TiBrCl in P4/nmm | LDA | largest spin moment on one atom 2.124 μB
B8 La1 Lu1 in #26 | SCAN | density of states within about 0.4 eV of the Fermi level 0.113 states/eV per atom
Cu3 Ni2 in #166 | GGA-PBE | lattice constant a 2.523 Å | lattice constant c 31.09 Å | density 8.953 g/cm³ | mean distance to the nearest neighbour 2.523 Å | shortest distance between two atoms 2.523 Å
ordered Si0.25Ge0.75C in #215 | GGA-PBE | bulk modulus 182 GPa
rhombohedral bismuth(III) telluride | r2SCAN+D3(BJ) | energy of formation -0.3 eV per atom [experimental value: formation enthalpy -77.4 kJ/mol (298 K)]
As2 Ca1 Co2 in #139 | LDA | density of states within about 0.2 eV of the Fermi level 0.661 states/eV per atom | spin polarisation near the Fermi level 11.34 % | largest spin moment on one atom 0.606 μB [experimental value: ordered moment 0.37 μB (for Co, 10 K, saturation magnetisation)]
LuScAu2Sn2 in P-4m2 | HSE06 (remark: doubtful: it includes the strain energy of another functional's geometry) | energy of mixing from ScAuSn and LuAuSn in the F-43m structure 2.093 meV/atom
S-MgCuAl2 | LDA | density of states within about 0.2 eV of the Fermi level 0.282 states/eV per atom